hexagonal K₂Cu₂SeS (No. 187) / r2SCAN+rVV10 / energy of formation: -0.8 eV/atom
alpha-La₂S₃ / r2SCAN+rVV10 / energy of formation: -2.5 eV/atom; vs experimental value: formation enthalpy = -1184.1 kJ/mol (rhomb, 298 K)
orthorhombic BiScO₃ (No. 62) / r2SCAN / energy of formation: -2.5 eV/atom
tetragonal ZnMnGa₄S₈ (No. 81) / r2SCAN / energy of formation: -0.9 eV/atom
ScSbSe3 (P63/m) / r2SCAN+rVV10 / energy of formation: -1.1 eV/atom
(SF3)(BF4) (P21/m) / HSE06+D3 / energy of formation: -2.3 eV/atom; vs experimental value: (SF3)(BF4) (phase not stated): formation enthalpy = -2025 kJ/mol (298 K)
monoclinic HfTiO₄ (No. 14) / r2SCAN / energy of formation: -3.5 eV/atom; vs experimental value: HfTiO4 (orthorhombic alpha-PbO2 type, disordered, Pbcn): formation enthalpy = -3.513 eV/atom (powder, 298 K, oxide-melt solution calorimetry with tabulated oxide enthalpies)
rhombohedral KAu₃SnSi₂Te₆ (No. 146) / r2SCAN+rVV10 / energy of formation: -0.2 eV/atom
tetragonal K₆Mg₃H₄F₈ (No. 119) / r2SCAN / energy of formation: -2.4 eV/atom
K2SiS4 (C2) / r2SCAN / energy of formation: -1.1 eV/atom
orthorhombic SnAs₂ (No. 62) / r2SCAN / energy of formation: 0.0 eV/atom
cubic SnTe₃O₈ (No. 206) / HSE06 / energy of formation: -1.1 eV/atom; vs experimental value: formation enthalpy = -1613.7 kJ/mol, or -1.3937 eV/atom (cubic, 296 K, Knudsen effusion mass spectrometry)